First-principles data

Formula & Symmetry & System & Method & Remark & Result & lab value \\
\hline
4H-ZnS & P63mc & -1.2% uniaxial strain along [11-20] & vdW-DF3-opt2 & - & calculated band gap 1.95 eV & unstrained ZnS (4H, P63mc): band gap 3.85 eV \\
NiRh$_{3}$Ca$_{2}$ & R-3m & +1% uniaxial strain along [1-100] & HSE06 & - & calculated band gap 0.00 eV & - \\
AgNiP & F-43m & on the lattice of CuNiP & WC & - & density of states within about 0.2 eV of the Fermi level 0.509 states/eV per atom; mean Fermi velocity 7.250 10⁵ m/s; largest spin moment on one atom 0.000 μB & - \\
Cd$_{2}$Pb$_{4}$S$_{3}$Se$_{3}$ & C2/m & - & PET-OMat-S (machine-learned potential) & without LO-TO splitting & highest zone-center phonon 199 cm⁻¹ & - \\
Mg$_{2}$AsP$_{7}$ & P1 & -2% biaxial strain in the (001) plane & PBEsol & - & volume 19.2 Å³ per atom & - \\
MgZn2S3 & P3m1 & +0.5% biaxial strain in the (0001) plane & PBEsol & - & energy relative to the unstrained cell 0.235 meV/atom; mean in-plane stress, positive in tension 0.670 GPa & - \\
CsNO2 & Imm2 & - & vdW-DF3-opt2 & doubtful & electron effective mass 3.60 electron masses & - \\
LiK$_{2}$F$_{3}$ & C2/c & - & r2SCAN & - & electron effective mass 0.60 electron masses & - \\
GaCu$_{2}$Ti & Fm-3m & - & PET-OMat-S (machine-learned potential) & - & volume 13.6 Å³ per atom & - \\
HgMnS$_{2}$ & Pmc2$_{1}$ & - & HSE06 & not the ground state & largest spin moment on one atom 4.506 μB & - \\
Bi$_{2}$TeSe$_{2}$ & C2/m & - & rVV10 & doubtful: the gap is so narrow that the bands may be crossed or inverted & calculated band gap 0.10 eV & Bi2TeSe2 (alloy, R-3m): band gap 0.25 eV (ARPES at 10-80 K) \\
CsBaF3 & R3c & - & PET-MAD-S 1.6 (machine-learned potential) & - & lowest optical phonon at the zone centre (negative if imaginary) 41.47 cm⁻¹ & - \\
Nb2TaVC2 & Cm & - & r2SCAN+SOC & - & volume 13.3 Å³ per atom & - \\
Cu$_{4}$NiZr & F-43m & on the lattice of ZrAuCu4 & PBEsol & - & electron-phonon coupling constant λ 0.176; electrons' mean free path at 300 K 9.704 nm & - \\
Ga$_{2}$SrSe$_{4}$ & I422 & - & PBEsol & - & static dielectric constant 11.9 & - \\
Ag$_{7}$Co & Fmmm & - & EAM (force field) & - & shear modulus (Hill average) 37.11 GPa; Young's modulus (Hill average) 100.3 GPa; Poisson's ratio (Hill average) 0.351; longitudinal speed of sound in a polycrystal 3.962 km/s; transverse speed of sound in a polycrystal 1.896 km/s; elastic Debye temperature 250.0 K & - \\
KLi2VO4 & I-42m & - & HSE06 & without LO-TO splitting & highest zone-center phonon 862 cm⁻¹ & - \\
Cu$_{2}$CaSiS$_{4}$ & I-42m & +0.8% uniaxial strain along [100] & r2SCAN & - & lowest optical phonon at the zone centre (negative if imaginary) 67.75 cm⁻¹; mean electronic relative permittivity 6.154; long-wavelength refractive index (mean over directions) 2.481 & - \\
YBiF$_{6}$ & Fm-3m & - & LDA & doubtful & electron effective mass 0.90 electron masses & - \\
Li4Te3S & P1 & - & HSE06 & - & calculated band gap 1.24 eV & - \\
β-TiAl$_{2}$O$_{5}$ & - & +1.5% biaxial strain in the (100) plane, other dimensions held & PBEsol & - & lowest optical phonon at the zone centre (negative if imaginary) 143.5 cm⁻¹; mean electronic relative permittivity 4.178; long-wavelength refractive index (mean over directions) 2.044 & unstrained TiAl2O5 (Cmcm): refractive index 2.06 (at 589 nm, greatest principal value) \\
AgSbS & C2/m & - & r2SCAN & - & shortest distance from Sb to its first shell of neighbours 2.501 Å; longest distance from Sb to its first shell of neighbours 2.501 Å & - \\
AgLi$_{2}$AsS$_{4}$ & I-42m & +4.5% biaxial strain in the (100) plane & MS2 & - & calculated band gap 1.76 eV & - \\
NbTaTi & I4mm & - & r2SCAN-L & - & density of states within about 0.2 eV of the Fermi level 1.883 states/eV per atom; mean Fermi velocity 3.084 10⁵ m/s & - \\